Calculated properties

Crystal & Space group & Case & Method & Remark & Result & experiment \\
\hline
SrAg6Si2 & P4/mmm & fixed CaAg6Si2 cell & r²SCAN & - & mean distance to the nearest neighbour 2.659 Å; mean distance from the Sr site to its 16 nearest neighbours 3.306 Å & - \\
SrMg6Al2 & P4/mmm & under biaxial strain of +1.5% in the (001) plane & r²SCAN & doubtful & density of states within about 0.2 eV of the Fermi level 0.333 states/eV per atom; energy relative to the unstrained cell 1.901 meV/atom & - \\
FeAu8 & I4/mmm & - & MACE-MPA-0 (machine-learned potential) & - & elastic constant C44 34.80 GPa; Poisson's ratio (Hill average) 0.421; longitudinal speed of sound in a polycrystal 3.066 km/s; transverse speed of sound in a polycrystal 1.134 km/s; elastic Debye temperature 147.5 K & - \\
4Hb-tantalum disulphide & - & under biaxial strain of +1% in the (0001) plane & r²SCAN+D3(BJ) & - & volume 19.5 Å³/atom & unstrained TaS2 (Fmm2): volume = 35.06 Å³/atom (diffraction) \\
3R-Lu2CCl2 & - & - & r²SCAN+D3(BJ) & - & computed smallest direct gap 1.344 eV & - \\
TiNbCo2Cu & P42/mnm & - & PBEsol & - & formation energy -0.16 eV/atom & - \\
AuTlI4 & C2/m & at 2 GPa & HSE06 & - & computed band gap 0.82 eV & - \\
MgCuZn2O4 & I-42m & at 4 gigapascals & BEEF-vdW & - & magnetic moment 0.12 μB/atom & - \\